K2NiF4-type Ba₂ZrO₄, -1% uniaxial strain along [100] by PBEsol => calculated minimum direct band gap 3.167 eV
ZnBiS₂I (space group C2/m) by DD-r2SCANH => calculated minimum direct band gap 2.990 eV
Cd₂HgZn₂S₅ (space group R3m) by optB86b-vdW => calculated minimum direct band gap 0.623 eV
Mg2CdZnO4 (space group R3m) by LDA (VWN) => calculated minimum direct band gap 1.481 eV
ScBrI2 (space group C2/m), at 3 GPa by TASK => calculated minimum direct band gap 1.921 eV
ScGa₂N₃ (space group Immm) by r2SCANh => calculated minimum direct band gap 2.888 eV
TaIrGe (space group F-43m), +1% biaxial strain in the (110) plane by PBEsol => calculated minimum direct band gap 1.466 eV
platinum(II) sulfide (PtS) (space group P4₂/mmc), +2.25% shear strain between [001] and [100] by revM11 => calculated minimum direct band gap 7.083 eV [observed: unstrained PtS (P42/mmc): optical gap = 0.8 eV (298 K)]
rock-salt calcium telluride, +4.5% biaxial strain in the (110) plane by rSCAN => calculated minimum direct band gap 2.680 eV
sodium digermanate (Na₂Ge₂O₅) (space group C2/m), on the lattice of Na2Ti2O5 by optB86b-vdW => calculated minimum direct band gap 0.913 eV
Sc2In2AlN5 (space group R3m), at 4 GPa by HSE06 => calculated minimum direct band gap 3.537 eV
NaAg₄Br₅ (space group I4/mmm), +0.8% biaxial strain in the (001) plane by DD-RSH-CAM => calculated minimum direct band gap 4.565 eV
SbClBr₂ (space group P1) by rVV10 (remark: doubtful: it relaxed to a cell whose proportions differ from the given one's by over 8%) => calculated minimum direct band gap 2.407 eV
Mg₂Cd₂HgTe₅ (space group R3m) by DD-RSH-CAM+SOC => calculated minimum direct band gap 1.327 eV
Tl₂ZrBr₅I (space group I4mm) by evGW@r2SCAN => calculated minimum direct band gap 5.093 eV
SrMgSSe (space group R3m) by HSE06 => calculated minimum direct band gap 3.636 eV
HfTiN₂O (space group I4mm), -0.8% biaxial strain in the (110) plane by mTASK => calculated minimum direct band gap 2.078 eV
KAs4O6Cl (space group P6/mmm) by HSE06 => calculated minimum direct band gap 4.772 eV
Fr₅CuO₂Po (space group P4/mmm), +0.5% uniaxial strain along [110] by HSE06 => calculated minimum direct band gap 1.311 eV
AlPTe3Se (space group P1) by HSE06 => calculated minimum direct band gap 1.324 eV
NaPCO (space group R-3) by HSE06 => calculated minimum direct band gap 4.126 eV
BeAgAuGeS₄ (space group I-4) by CAM-B3LYP+SOC => calculated minimum direct band gap 4.180 eV
In₅AlAs₆ (space group P3m1) by HSE06 => calculated minimum direct band gap 0.691 eV
Ba₂SrZnS₄ (space group Cmmm) by LDA => calculated minimum direct band gap 1.151 eV
C40 chromium disilicide (space group P6₂22) by r²SCAN => calculated minimum direct band gap 0.792 eV [observed: smallest direct gap = 0.67 eV (optical absorption)]
ZrAuGa (space group F-43m) by GW (G0W0 from r2SCAN) => calculated minimum direct band gap 1.096 eV
Cd₃HgSTe₃ (space group P3m1) by SOGGA11-X => calculated minimum direct band gap 2.103 eV
pyroxene-type BiGaO₃ by B1WC => calculated minimum direct band gap 3.105 eV
InAlTe₃ (space group Cmc2₁) by HSE06+D3(BJ) => calculated minimum direct band gap 1.242 eV, hole eff. mass (directional harmonic avg.) 0.392 m_0, G_VRH 11.97 GPa, Young's modulus E in the Hill approximation 32.24 GPa, VRH Poisson's ratio 0.346
Al5NAs4 (space group Imm2) by HSE06 => calculated minimum direct band gap 0.719 eV
silver thiophosphate (Ag₃PS₄) (space group P-43m), +0.5% biaxial strain in the (111) plane by HSE06 => calculated minimum direct band gap 1.966 eV, elastic strain energy 0.229 meV per atom, mean in-plane stress (negative in compression) 0.329 GPa [observed: unstrained Ag3PS4 (Pmn21): optical gap = 2.43 eV (at room temperature, by diffuse reflectance)]
ScInAl₂N₄ (space group P2/m), +1% biaxial strain in the (001) plane by HSE06 => calculated minimum direct band gap 3.145 eV